First-principles data

compound  space group  system  method  result  expt.
ZrTiSi4  F222  -  PET-OMat-S (machine-learned potential)  formation energy -0.51 eV atom⁻¹  -
Fe2LaCaO6  Fm-3m, no. 225  -  GGA-PBE  V/N 11.1 Å3/atom  Fe2LaCaO6 (P-1): volume 12.11 Å³/atom (diffraction)
WMoSe4  -  sheet, +3% biaxial strain in its plane  GGA-PBEsol  m_e* 0.37 m0  -
InScYN3  Imm2, no. 44  -  r2SCAN+rVV10  V/N 12.9 Å3/atom  -
indium nitride  -  biaxially strained by +1% in the (11-20) plane  SevenNet-l3i5+D3(BJ) (machine-learned potential)  minimum optical phonon frequency ω_min at the Γ point (imaginary modes negative) 83.86 cm-1  -
SnSi7  P3m1, no. 156  biaxially strained by +2% in the (0001) plane  GFN1-xTB (tight binding)  E_strained − E_unstrained 8.182 meV/atom; average in-plane stress (tensile positive) 2.849 GPa  -
TiHf3O8  I-42m, no. 121  +2.4% axial strain in the [110] direction  r2SCAN meta-GGA  reciprocal of the direction-averaged inverse hole effective mass 1.715 m0; E_strained − E_unstrained -0.427 meV/atom; uniaxial stress (+ tensile, − compressive) 0.394 GPa  -
beta-quartz silica  -  biaxially strained by +0.5% in the (0001) plane  GGA-PBEsol  V/N 13.9 Å3/atom  unstrained SiO2 (P6222): volume 13.23 Å³/atom (diffraction)
cubic strontium titanate  Pm-3m, no. 221  sheared by +0.75% between the [110] and [001] axes  GGA-PBEsol  avg. NN distance r_NN 2.108 Å; minimum first-shell distance around Sr 2.748 Å; maximum distance from Sr to its first-shell neighbors 2.762 Å  -
W2MoS3Se3  -  free-standing 2D crystal  GGA-PBE  calculated band gap 1.70 eV  -
SnTa4Se10  R3m, no. 160  biaxially strained by +1.2% in the (0001) plane  PBE+D3(BJ)  mean density of states in a window of roughly ±0.4 eV centred on E_F 0.622 states/eV per atom; E_strained − E_unstrained 3.123 meV/atom; average in-plane stress (tensile positive) 2.060 GPa  -
BiIn2  P6/mmm, no. 191  -  GGA-PBE  Fermi velocity averaged over the Fermi surface 9.376 10⁵ m/s  -
Co2CdO3  Cm, no. 8  -  GGA-PBE  V/N 13.4 Å3/atom  -
Ti2P4Te  P-6m2, no. 187  -  PET-MAD-S 1.6 (machine-learned potential)  formation energy -0.01 eV atom⁻¹  -
NiNaSiO4  P2_12_12_1, no. 19  -  PBE+U  V/N 14.2 Å3/atom  -
SnSi5Ge5C  Pm, no. 6  -  RPBE  mean density of states in a window of roughly ±0.4 eV centred on E_F 0.114 states/eV per atom  -
Be2KBO3F2  R-3c, no. 167  -  PBE+D3  formation energy -2.89 eV atom⁻¹  -
CaFCl  P4/nmm, no. 129  -  GGA-PBE  formation energy -3.17 eV atom⁻¹  -
Ti2SnBaO6  P4/mmm, no. 123  -  GGA-PBEsol  minimum optical phonon frequency ω_min at the Γ point (imaginary modes negative) -166.2 cm-1; direction-averaged optical dielectric constant 7.808  -
HfCrCuSe4  P2/m, no. 10  -  GGA-PBEsol  formation energy -0.74 eV atom⁻¹  -
orthorhombic CaTiO3  Pnma  +1% uniaxial strain along [001], other dimensions held  r2SCAN0  calculated smallest direct gap 4.913 eV  unstrained CaTiO3 (orthorhombic perovskite, Pnma): smallest direct gap 3.5 eV (Gamma-Gamma, approximate)
Si2CGe  P6_3mc, no. 186  -  PBE+D3(BJ)  formation energy 0.35 eV atom⁻¹  -
NbTiSrBaO6  F-43m, no. 216  -  GGA-PBEsol  mean density of states in a window of roughly ±0.2 eV centred on E_F 0.199 states/eV per atom  -
RuCaO2Se  P4/mmm, no. 123  under an applied pressure of 15 GPa  GGA-PBE  mean density of states in a window of roughly ±0.2 eV centred on E_F 0.511 states/eV per atom; spin polarization near the Fermi level 11.72 %  -